DFT results

Mg2ZnHgSTe3 in Pmm2 | DFT (PBEsol) | directionally averaged hole effective mass (harmonic mean): 0.505 m_0 | shear modulus (VRH average): 15.34 GPa | Hill Young's modulus EH: 41.17 GPa | maximum zone-centre phonon frequency ω_max of the modelled cell: 328.0 cm-1 | energy of mixing ΔE_mix (reference states: Mg₂Hg₂STe₃ and Mg₂Zn₂STe₃, both in space group Pmm2): -0.999 meV/atom | ν (Hill average): 0.342
tin disulfide (SnS₂) in I4̄2d, (110) slab, 13.0 Å thick layer | DFT (PBE) | valence band maximum below the vacuum level: 6.57 eV; vs experimental value: SnS2 (P-3m1): ionisation energy = 6.44 eV (single crystal, 300 K, slight surface contamination, possible band bending, XPS)
Zr2Ta5C7 in C2/m | r2SCAN meta-GGA | density of electronic states g(E) within roughly 0.4 eV on either side of the Fermi level: 0.273 states/eV per atom
BaB₂S₄ in Cc | rSCAN | calculated largest eigenvalue gap in the neighborhood of the Fermi level: 2.937 eV | calculated energy of the lowest unoccupied state relative to the highest occupied state: 2.937 eV
Si₄Ge₂As₃P₃, 2D form | rSCAN (remark: doubtful) | E_vac − E_CBM: 3.86 eV
NbW₂S₆ in Cm, 2D form, 2L | r2SCAN+D3(BJ) | cleavage energy: 0.51 J m⁻²
TaP in P-6m2, (11-20) surface, 16.4 Å film | DFT (PBEsol) | workfunction: 4.24 eV
W2MoSi6 in Fmmm, neutral Si vacancy (next to 1 Mo, 5 Si and 4 W), 27-atom cell, from the pure elements | DFT (PBEsol) | energy of formation: 3.06 eV
ordered Sn₀.₂₅Ge₀.₃₇₅Si₀.₃₇₅ in Pm, neutral vacant Ge site (next to 2 Ge and 2 Si), 32-atom supercell, referenced to the pure elements | DFT (PBE) (remark: doubtful) | energy of formation: 1.15 eV
sphalerite (zinc sulfide), neutral Cu at an interstitial site, 32-atom supercell | PW91 | calculated largest eigenvalue gap in the neighborhood of the Fermi level: 1.967 eV | calculated energy of the lowest unoccupied state relative to the highest occupied state: 0.000 eV; vs experimental value: undoped ZnS (cubic, F-43m): band gap = 3.8 eV (single crystal)
rock-salt magnesium oxide, neutral vacant O site, 54-atom supercell | r2SCAN meta-GGA | calculated largest eigenvalue gap in the neighborhood of the Fermi level: 3.266 eV | calculated energy of the lowest unoccupied state relative to the highest occupied state: 3.266 eV; vs experimental value: undoped MgO (Fm-3m): band gap = 8.0 eV (probably optical gap)
Ga2Al3As5 in Cm, Pb substituting for Ga (site 2 of 2), 1 in 6 | LAK (remark: doubtful) | total spin magnetic moment of the cell: 0.250 μB | largest on-site spin moment: 0.028 μB
zinc silicate (Zn₂SiO₄) in Pbam | rigid-ion Morse (force field) | compression modulus: 201 GPa
ordered In₀.₅Al₁.₅O₃ in R3, N at the O position (4-fold site), 16.7% N doping | DFT (PBEsol) | a-axis length: 5.018 Å | cell parameter along the c axis: 13.40 Å | mean distance between the dopant and its 4 nearest neighbours: 2.018 Å | per-atom volume change ΔV/V0: 2.272 %
RbKSn₂O₃ in R3̄m | MACE-MPA-0 (machine-learned potential) | compression modulus: 23 GPa
RuCoAl₂ in P4/mmm | DFT-LDA (remark: doubtful: it includes the strain energy of another functional's geometry) | ΔHf: -0.65 eV per atom
ordered ZrS₁.₅Te₀.₁₂₅Se₀.₃₇₅, 2D form | DFT (PBE) (remark: doubtful: it includes the strain energy of another functional's geometry) | E_mix (reference: Zr₂S₃Se and Zr₂S₃Te sheets of the same type): 0.434 meV/atom
aluminum monoselenide (AlSe) in C2/m, 2D form, thickness 1 layer | HSE06@PBE | valence band maximum below the vacuum level: 5.51 eV
RhCuAl4 in I422, (100) surface, 6.0 Å film | revPBE | density of electronic states g(E) within roughly 0.2 eV on either side of the Fermi level: 0.629 states/eV per atom
akimotoite (MgSiO3) in R-3 | SevenNet-0 (machine-learned potential) | cell volume per atom: 9.1 Å3/atom; vs experimental value: volume = 8.75 Å³/atom (diffraction)
hafnium pentatelluride (HfTe₅) in Cmcm, neutral vacant Hf site, 36-atom supercell, Te-rich conditions | rev-vdW-DF2 (remark: doubtful: it includes the strain energy of another functional's geometry) | energy of formation: 1.58 eV
nickel monosilicide (NiSi), (001)-oriented slab, thickness ~11 Å, Pt replacing the outermost Ni atoms | DFT (PBE) | density of electronic states g(E) within roughly 0.2 eV on either side of the Fermi level: 0.406 states/eV per atom
HfTiVN₃ in P3̄m1, Zr at the Ti position, 16.7% Zr doping | r2SCAN meta-GGA | a-axis length: 3.082 Å | cell parameter along the c axis: 14.74 Å | mean distance between the dopant and its 6 nearest neighbours: 2.218 Å | per-atom volume change ΔV/V0: 1.558 %
ordered CGe₀.₅Si₂.₅(010) surface in Cm, 14.2 Å thick layer | PET-OMat-S (machine-learned potential) | surface energy σ: 1.02 J m⁻²
Fe₂Ni(0001) surface in P3̄m1, 4.9 Å thick layer | DFT (PBE) | mean nearest-neighbour distance: 2.362 Å | separation of the film's two opposite outermost atomic planes: 3.685 Å | separation of the closest pair of atoms: 2.343 Å
indium oxide (In₂O₃) in P3₁21, (0001) slab, 7.4 Å thick layer | AM05 | valence band maximum below the vacuum level: 6.56 eV; vs experimental value: In2O3 (Ia-3): ionisation energy = 8.15 eV
ordered Hf₀.₅Ti₀.₅O₂ in I4̄m2 | DFT (PBE) | calculated VBM–CBM gap: 2.33 eV; vs experimental value: Hf0.5Ti0.5O2 (orthorhombic, Pbcn): optical gap = 3.42 eV (film, annealed, indirect allowed transition, XPS Hf:Ti 0.38:0.62, optical absorption)
YAl₂N₃(110) surface in Cmc2₁, 15.0 Å thick layer | DFT (PBEsol) | valence band maximum below the vacuum level: 3.80 eV
MoTi(110) surface in Pm3̄m, 6.6 Å thick layer | PET-OMat-S (machine-learned potential) | surface energy σ: 1.93 J m⁻²
Au in Fm-3m, neutral O interstitial, 27-atom cell, from the pure elements | revPBE+D3(BJ) (remark: doubtful: it includes the strain energy of another functional's geometry) | energy of formation: 2.40 eV
ordered HgS₀.₅Te₀.₅(112̄0) surface in R3m, 4.4 Å thick layer | DFT-LDA | valence band maximum below the vacuum level: 5.51 eV
Ga₂AlN₂As in P3m1, Sn at the Al position, 1 out of 4 | DFT (PBEsol) | a-axis length: 3.449 Å | cell parameter along the c axis: 8.621 Å | mean distance between the dopant and its 4 nearest neighbours: 2.241 Å | per-atom volume change ΔV/V0: 4.812 %